Simulation summary

At the PBEsol level, Mg2Sn4BiAs3 (space group Cm) shows an average volume per atom of 25 Å3/atom.
According to optB88-vdW, SrAuSF (space group P4/nmm) has an average volume per atom of 19 Å3/atom.
According to r2SCAN, ScGa₄AlP₆ (space group P3m1) has an average volume per atom of 21 Å3/atom.
At the PBEsol level, Zr₂VMo (space group Fm-3m) (remark: not the ground state) shows an average volume per atom of 18 Å3/atom.
At the SevenNet-0 (machine-learned potential) level, TaW₂VP₄ (space group C2) shows an average volume per atom of 15 Å3/atom.
According to vdW-DF-cx, LaPdSi (space group P-6m2) (uniaxially strained by -2.4% along [1-100]) (remark: doubtful: it relaxed to a cell whose proportions differ from the given one's by over 8%) has an average volume per atom of 22 Å3/atom.
At the HSE06 level, Zn6S2Te3Se (space group Cm) shows an average volume per atom of 25 Å3/atom.
According to AM05, Zr2As2O (space group C2/m) has an average volume per atom of 19 Å3/atom.
When unstrained Mg2Si (Fm-3m) is measured, the volume is 21.22 Å³/atom (diffraction). At the PBEsol level, antifluorite Mg₂Si (+2% equibiaxial strain in (001)) shows an average volume per atom of 22 Å3/atom.
According to r2SCAN, Fe₄Pt₄AlGa (space group P2/m) has an average volume per atom of 14 Å3/atom.
At the rigid-ion Morse (force field) level, BaMg₂O₃ (space group Immm) (-1.5% equibiaxial strain in (010)) shows an average volume per atom of 13 Å3/atom.
When Ta2O5 (Pmmm) is measured, the volume is 12.73 Å³/atom (diffraction). At the r2SCAN+rVV10 level, Ta₂O₅ (space group Pmmn) shows an average volume per atom of 14 Å3/atom.
In the lab, unstrained GaN (P63mc) shows a volume of 11.52 Å³/atom (diffraction). At the PBEsol level, rocksalt GaN (-2% equibiaxial strain in (111)) shows an average volume per atom of 9 Å3/atom.
According to PBEsol, Y₃CuS₆ (space group P-1) has an average volume per atom of 21 Å3/atom.
According to r2SCAN, zincblende BeTe (uniaxially strained by -1.5% along [001]) has an average volume per atom of 23 Å3/atom.
At the LDA level, Mo₂PtRh (space group I4/mmm) shows an average volume per atom of 14 Å3/atom.
In experiments on GaSe (P63/mmc) at ambient pressure, the volume is 24.13 Å³/atom (diffraction). According to r2SCAN+D3(BJ), γ′-GaSe (at 1 GPa) has an average volume per atom of 24 Å3/atom.
At the GAM level, Zn₄SSe₂Te (space group P-4m2) shows an average volume per atom of 25 Å3/atom.
At the PET-MAD-S 1.6 (machine-learned potential) level, CsAg₂Bi (space group Pmmn) shows an average volume per atom of 35 Å3/atom.
Experiment gives HfSi2 (Cmcm) at ambient pressure a volume of 16.23 Å³/atom (diffraction). According to r2SCAN, ZrSi2-type HfSi₂ (at 4 GPa) has an average volume per atom of 16 Å3/atom.
At the r2SCAN0+SOC level, BaSr₃Sb₂O (space group I4mm) shows an average volume per atom of 32 Å3/atom.
According to PBEsol, Zn₄As₂IBr (space group I-4) (-0.8% equibiaxial strain in (100)) has an average volume per atom of 25 Å3/atom.
When NiV2O6 (P-1) is measured, the volume is 10.88 Å³/atom (diffraction). According to r2SCAN, NiV₂O₆ (space group C2/m) (remark: doubtful: it relaxed to a cell whose proportions differ from the given one's by over 8%) has an average volume per atom of 13 Å3/atom.
According to AM05, TaRhPtCu (space group F-43m) has an average volume per atom of 14 Å3/atom.
At the LDA+U level, GeSiO4 (space group I-4) shows an average volume per atom of 14 Å3/atom.
According to r2SCAN+D3(BJ), Cu₂TeBr₆ (space group R-3) has an average volume per atom of 28 Å3/atom.
At the vdW-DF2 level, ZrHfTiO (space group Immm) shows an average volume per atom of 17 Å3/atom.
According to PET-OMat-S (machine-learned potential), Li₂GeN₂ (space group I4/mmm) has an average volume per atom of 15 Å3/atom.
According to LDA, TlScF₆ (space group R-3) (at 10 GPa) has an average volume per atom of 12 Å3/atom.
As measured, unstrained Ni3Sn (Pm-3m) has a volume of 13.03 Å³/atom (diffraction). According to SCAN+rVV10, L12 Ni3Sn (space group Pm-3m) (+1.6% uniaxial strain along [001]) has an average volume per atom of 12 Å3/atom.
At the HSE06 level, Ti₂AlN (space group C2/m) shows an average volume per atom of 13 Å3/atom.
At the HSE06 level, In₅Sb₃Se₃ (space group Pmm2) shows an average volume per atom of 34 Å3/atom.